Calculated properties

GGA-PBEsol run on tetragonal MnNi2Sb in #131 finished: net magnetic moment μ = 1.08 Bohr magnetons per atom; vs lab value: MnNi2Sb (Fm-3m): saturation moment per atom 0.8175 μB (low-temperature magnetization)
DFT-LDA run on cubic In3Np in #221 finished: incompressibility = 82 GPa